compound  symmetry  case  experiment  method  remark  result
LaCuGe2  R-3m, rhombohedral  -  -  PBEsol  -  electron-phonon resistivity at 300 K 34.8 μΩ·cm
BaB2HfO6  R-3c, rhombohedral  -  -  SevenNet-l3i5 (machine-learned potential)  -  stiffness matrix element C44 19.26 GPa; Hill-averaged Poisson ratio 0.323; polycrystalline longitudinal sound velocity 5.074 km/s; S-wave velocity of the polycrystalline material 2.595 km/s; θD from elastic constants 364.1 K
BaAg2S2  P-3m1  -  -  HSE06  -  calculated bandgap energy 1.96 eV
BaHSCl  P6_3mc, hexagonal  -  -  PBEsol  -  volume 25.0 Å³/atom
NbRhPtPd  I-4m2  on the lattice of NbRhPtCu  -  PBEsol  -  DOS within ~0.2 eV of EF 0.644 states/eV per atom; Fermi velocity averaged over the Fermi surface 3.742 10⁵ m/s; isotropically averaged Drude plasma energy 4.584 eV; ħω_p,ab 4.330 eV; bare c-axis plasma frequency ωp,c 5.054 eV; ρ × λ (directional average) 11.91 10⁻¹⁶ Ω m²
AlV3O6  R3  -  -  SOGGA  not the ground state  E_form -2.43 eV/atom
TaVMoCu  F-43m, cubic  -  -  PBEsol+SOC  -  total magnetic moment per atom 0.10 μB per atom
B2NP  P-4m2, tetragonal  external pressure of 6 GPa  -  DD-RSH-CAM  -  calculated bandgap energy 2.10 eV
HfZrNi4B4  Cmmm, orthorhombic  -  -  LDA  -  DOS within ~0.2 eV of EF 0.549 states/eV per atom
Y3Ir2Pd  P4/mmm  -  -  MACE-MPA-0 (machine-learned potential)  -  stiffness matrix element C44 41.63 GPa; Hill-averaged Poisson ratio 0.361; polycrystalline longitudinal sound velocity 3.950 km/s; S-wave velocity of the polycrystalline material 1.840 km/s; θD from elastic constants 224.3 K
ZrAuCuIn  F-43m  -  -  HSE06  -  volume 18.1 Å³/atom
Mg7Zn  Fm-3m  -  -  PET-MAD-S 1.6 (machine-learned potential)  -  polycrystalline longitudinal sound velocity 5.221 km/s; S-wave velocity of the polycrystalline material 2.698 km/s; θD from elastic constants 323.3 K
SrZn2F6  P-31m, trigonal  -1% uniaxial deformation along [1-100]  -  r²SCAN  -  average strain perpendicular to the loading direction 0.410 %
W2VMo  Fm-3m, cubic  -  -  MACE-MPA-0 (machine-learned potential)  -  lowest zone-center optical phonon frequency (negative if imaginary) 170.1 cm-1
Pd  Fm-3m  -  volume = 14.71 Å³/atom (diffraction)  AM05  -  volume 14.5 Å³/atom
In3AsSb2  Pmm2, orthorhombic  -  -  r²SCAN  -  lowest zone-center optical phonon frequency (negative if imaginary) 34.37 cm-1; κl,avg (300 K) 10.25 W/mK; orientation-averaged phonon thermal conductivity at 300 K for isotopically pure material 10.28 W/mK
InMnP  P4/nmm  on the lattice of MgMnP  -  r2SCAN+rVV10  -  total magnetic moment per atom 0.50 μB per atom
Rb2KNbO4  I-42m  -  -  PBEsol  -  θD from elastic constants 195.8 K
Ti3Nb2Zn  Cmmm, orthorhombic  -  -  MACE-MPA-0 (machine-learned potential)  doubtful: it relaxed to a cell whose proportions differ from the given one's by over 8%  E_form -0.06 eV/atom
InAl4P4Sb  R3m  -  -  GAM  without LO-TO splitting  ω_max(Γ) 462 cm-1
BiNbO4  I4_1/a, tetragonal  -  BiNbO4 (Pnna): static permittivity = 42.7 (ceramic, microwave, with 0.8 wt% V2O5 sintering aid, sintered 960 C)  r2SCAN+D3(BJ)-ATM  -  ε(0) 42.6
BiInSe2  R3m, rhombohedral  same cell size and shape as YInSe2  -  HSE06  -  calculated bandgap energy 0.58 eV
LaAuS2  P21/m  -  -  PBEsol  -  unit cell dimension a 4.446 Å; cell parameter along the b axis 5.568 Å; unit-cell edge length c 10.01 Å; density 5.475 g/cm3; average distance from each atom to its closest neighbor 2.582 Å; interaxial angle β in the conventional cell 101.6 °
TiRhCu2  I4/mmm, tetragonal  -  -  OFR2  -  volume 12.8 Å³/atom